First-principles data

According to r2SCAN, RbCs<sub>3</sub>Te<sub>4</sub> in Pm has a conduction-band effective mass of 1.08 m_e.
At the HSE06+BSE level, PbZr<sub>3</sub>Sr<sub>4</sub>O<sub>12</sub> in P-1 shows a 589 nm refractive index with excitonic contributions included of 2.166.
At the MACE-MPA-0 (machine-learned potential) level, InCu<sub>2</sub>Pd in P4/mmm shows a lowest Γ-point phonon frequency excluding acoustic modes (imaginary reported as negative) of 102.3 1/cm.
According to HSE06, Mn2Ga2Ge in P-3m1 has an electronic density of states near the Fermi level (within about 0.2 eV) of 0.299 states/eV per atom, a near-E<sub>F</sub> spin polarization of -0.64 % and a maximum atom-resolved spin moment of 4.133 μ_B.
At the HSE06 level, ZrTiTa4Mo6 in C2/m shows an electronic density of states near the Fermi level (within about 0.4 eV) of 0.859 states/eV per atom.
According to DD-PBE0, InAl2P3 in I-4m2 (-1% biaxial strain in the (001) plane) has a calculated electronic band gap of 2.07 eV.
According to DD-r²SCANH, VBi<sub>2</sub>SbO<sub>8</sub> in I-4 (under an applied pressure of 20 GPa) has a calculated electronic band gap of 3.25 eV.
According to r2SCAN, V<sub>3</sub>TiC<sub>2</sub> in P3m1 (lattice parameters set to TiTa<sub>3</sub>C<sub>2</sub> values) has an electronic density of states near the Fermi level (within about 0.2 eV) of 0.659 states/eV per atom, a near-E<sub>F</sub> spin polarization of -22.92 %, a maximum atom-resolved spin moment of 0.748 μ_B, an orientationally averaged unscreened plasma frequency of 2.128 eV, an ω<sub>p</sub> (basal plane) of 2.295 eV and a c-axis Drude plasma frequency of 1.748 eV.
At the PET-OMat-S (machine-learned potential) level, GaVO4 in I41/amd (at 6 GPa) shows a cell volume per atom of 11.0 Å3/atom.
At the HSE06+D3(BJ) level, Zr<sub>3</sub>S<sub>4</sub>Te<sub>2</sub> in P3m1 (under biaxial strain of -3% in the (0001) plane) shows a calculated electronic band gap of 0.00 eV.
According to HISS, CuBS2 in I-42d (+0.5% uniaxial strain along [110]) has a calculated electronic band gap of 3.21 eV. In the lab, unstrained CuBS2 (I-42d) shows a band gap of 3.61 eV (powder, UV-Vis diffuse reflectance).
At the PBE0 level, BaS3 in P-421m shows a calculated direct band gap of 3.175 eV. Experimentally, BaS3 (P-421m) has an optical gap of 2.6 eV (give or take 0.1, at room temperature, from a Tauc plot of transmittance, on a polycrystalline film).
At the PBEsol level, CuLi<sub>5</sub> in P4/mmm (lattice parameters set to Ag<sub>5</sub>Cu values) shows a lowest Γ-point phonon frequency excluding acoustic modes (imaginary reported as negative) of 85.84 1/cm.
At the DD-r²SCANH level, SnAg<sub>2</sub>GeBr<sub>6</sub> in R3 (-1.5% [0001] uniaxial strain) shows a calculated electronic band gap of 4.48 eV.
At the PET-OMat-S (machine-learned potential) level, IrNbTa<sub>2</sub> in P4/mmm shows a shear modulus (VRH average) of 75.75 GPa, a Young's modulus E in the Hill approximation of 204.1 GPa, a second-order elastic constant C<sub>11</sub> of 317.0 GPa, a second-order elastic constant C<sub>12</sub> of 173.9 GPa, a second-order elastic constant C<sub>13</sub> of 179.2 GPa and a second-order elastic constant C<sub>33</sub> of 302.3 GPa.
At the LDA level, Sc<sub>2</sub>Sr<sub>3</sub>O<sub>5</sub>S in P4/mmm (under biaxial strain of +2.25% in the (001) plane) shows a relative permittivity ε<sub>r</sub> (electronic contribution, averaged over directions) of 4.713, a long-wavelength index of refraction (isotropic average) of 2.171 and an optical anisotropy Δn (n<sub>e</sub> − n<sub>o</sub>) of -0.014.
At the r2SCAN level, ZnMg<sub>5</sub>S<sub>2</sub>Te<sub>4</sub> in P3m1 (under biaxial strain of +2.4% in the (0001) plane) shows a lowest Γ-point phonon frequency excluding acoustic modes (imaginary reported as negative) of 26.10 1/cm.
According to r2SCAN, ZnTe in F-43m (+1.6% uniaxial deformation along [111], cell otherwise fixed) has a strain energy of 2.116 meV atom⁻¹ and a σ (uniaxial, tension positive) of 1.467 GPa.
According to r2SCAN, Pt2Al in Fm-3m has a bulk modulus B<sub>0</sub> of 190 GPa.
According to PBEsol, Lu<sub>3</sub>LaSe<sub>4</sub>F<sub>4</sub> in Imm2 has a relative permittivity ε<sub>r</sub> (electronic contribution, averaged over directions) of 5.314 and a long-wavelength index of refraction (isotropic average) of 2.305.
According to HSEsol, SnC6Si in P3m1 has a cell volume per atom of 9.1 Å3/atom.
According to HSE06, InAu<sub>2</sub>Ca in P4/mmm has a bulk modulus B<sub>0</sub> of 65 GPa.
At the SOGGA level, K<sub>5</sub>H<sub>4</sub>Cl in Immm (lattice parameters set to Rb<sub>5</sub>H<sub>4</sub>Cl values) shows an ε(0) of 16.7.
According to r²SCAN+SOC, AuV in P4/mmm has a basal-plane ρλ of 5.714 10⁻¹⁶ Ω m² and a (ρλ)_c of 10.17 10⁻¹⁶ Ω m².